Calculated properties

compound & space group & method & result & measured \\
\hline
orthorhombic NbSb$_2$O$_7$F & #65 & SevenNet-0 (machine-learned potential) & shear modulus (Hill average) 100.9 GPa; Young's modulus (Hill average) 257.3 GPa; highest zone-centre vibration of the computed cell 811.7 cm⁻¹; Poisson's ratio (Hill average) 0.276; longitudinal speed of sound in a polycrystal 7.632 km/s; transverse speed of sound in a polycrystal 4.247 km/s & - \\
tetragonal Sc$_2$AlN$_3$ & #139 & DFT (PBE) & shear modulus (Hill average) 155.1 GPa; Young's modulus (Hill average) 370.6 GPa; elastic constant C11 420.9 GPa; elastic constant C12 52.77 GPa; elastic constant C13 126.7 GPa; elastic constant C33 369.3 GPa & - \\
hexagonal TaMoS$_4$ & #187 & r2SCAN+rVV10 & shear modulus (Hill average) 33.81 GPa; Young's modulus (Hill average) 84.63 GPa; elastic constant C11 216.7 GPa; elastic constant C12 66.82 GPa; elastic constant C13 8.48 GPa; elastic constant C33 51.45 GPa & - \\
pyrite-type tin(IV) oxide & - & rigid-ion Morse (force field) & shear modulus (Hill average) 129.2 GPa; Young's modulus (Hill average) 326.4 GPa; elastic constant C11 417.8 GPa; elastic constant C12 136.1 GPa; elastic constant C44 121.9 GPa; Poisson's ratio (Hill average) 0.263 & SnO2 (P42/mnm): shear modulus 98 GPa (polycrystal, 293 K), Young's modulus 263 GPa (298 K), Poisson's ratio 0.29 (single crystal, Voigt-Reuss-Hill average of ultrasonic elastic constants) \\